crystal; symmetry; system; functional; remark; formation energy [eV per atom]; measured
TaZrSe4; C2/c; -; PBE+D3(BJ); -; -1.05; -
Sc3AlIn2N6; C2/m; -; GGA-PBE; doubtful: it includes the strain energy of another functional's geometry; -1.10; -
YScN2; C2/m; -; PW91; doubtful: it includes the strain energy of another functional's geometry; -1.83; -
ordered NaAuTe0.5Se0.5; Amm2; -; GGA-PBEsol; doubtful: it includes the strain energy of another functional's geometry; -0.47; -
CaAg; Cmcm; -; r²SCAN; -; -0.31; formation enthalpy -0.2902 eV/atom (alpha-TlI type, solution calorimetry)
CaMg2Bi2; P-3m1; -; DFT-LDA; doubtful: it includes the strain energy of another functional's geometry; -0.60; -
ordered Mg0.5Zn0.5HfO3; R3; -; r²SCAN; doubtful: it includes the strain energy of another functional's geometry; -3.14; -
Ga4ScAl3P8; Fmm2; -; GGA-PBEsol; -; -0.50; -
TaSnS3Se; Pm; -; PET-MAD-S 1.6 (machine-learned potential); doubtful: it includes the strain energy of another functional's geometry; -0.78; -
GaAlAs2; Cm; -; GGA-PBE; doubtful: it includes the strain energy of another functional's geometry; -0.41; -
CaCd2C3N6; C2/m; -; optB88-vdW; doubtful: it includes the strain energy of another functional's geometry; -0.36; -
Y3I2Cl; -; 2D sheet; GGA-PBEsol; -; -1.23; -